First-principles data

Q: What does rev-vdW-DF2 give for orthorhombic AlInS₂Se (space group #36) ((010) in-plane biaxial strain of -1.5%)?
A: The atomic volume is 23 Å3/atom.

As measured, unstrained MgTiO3 (R-3) has a volume of 10.25 Å³/atom (diffraction).
Task: estimate the PBEsol result for LiNbO3-type MgTiO3 (space group R3c) (+1.5% uniaxial strain along [1-100]).
Answer: atomic volume 10 Å3/atom

Task: estimate the r2SCAN result for triclinic CuGeLiMgSTe₃ (space group #1).
Answer: atomic volume 27 Å3/atom

Q: What does LDA give for tetragonal intermetallic Rh₂CoPb (space group #139)?
A: The atomic volume is 15 Å3/atom.

Q: What does PBEsol give for MoW3Rh8 (space group Cm) (Cm order)?
A: The atomic volume is 14 Å3/atom.

Q: What does N12 give for trigonal C₂Se₂SnTi₃ (space group #156) (under 4 GPa pressure)?
A: The atomic volume is 14 Å3/atom.

Task: estimate the PBEsol result for tetragonal intermetallic CoCu₈ (space group #139).
Answer: atomic volume 11 Å3/atom

Q: What does PET-OMat-S (machine-learned potential) give for rhombohedral MgLa₂TaO₆ (magnesium lanthanum tantalum oxide) (space group #148)?
A: The atomic volume is 13 Å3/atom.